DFT results

Formula	Space group	Case	experiment	Method	Cell volume per atom [Å³/atom]
TaNbMo8	Cmmm, No. 65	ε_biax = +2% in the (001) plane	-	r2SCAN+SOC	16.4
WPt2	Immm, No. 71	under an applied pressure of 8 GPa	-	DFT-PBEsol	14.6
Cu3Si	Pm-3m	-	-	optB88-vdW	12.2
Ti5HfCN5	P3m1	-	-	SevenNet-0 (machine-learned potential)	10.1
NaRuF6	R-3, No. 148	ε_biax = +0.5% in the (0001) plane	-	MS1	15.6
Sn3PtS6Se2	P3m1, No. 156	-	-	r2SCAN+D3(BJ)	22.8
Ba4SbTe2I	I4/mmm, No. 139	-	-	vdW-DF-cx	42.7
Ni2CuIn	I4/mmm, No. 139	-	-	N12	12.9
orthorhombic perovskite MgTiO3	-	-	MgTiO3 (R-3): volume 10.26 Å³/atom (diffraction)	rigid-ion Morse (force field)	10.1
Ta5V	P4/mmm	-	-	r2SCAN+rVV10	17.1
TiIrBi	F-43m, No. 216	under an applied pressure of 2 GPa	-	SevenNet-0 (machine-learned potential)	20.6
tetragonal Cu2HgI4	-	under uniaxial strain of +3% in the [001] direction	unstrained Cu2HgI4 (I-42m): volume 32.45 Å³/atom (diffraction)	hybrid DFT (HSE06)	34.7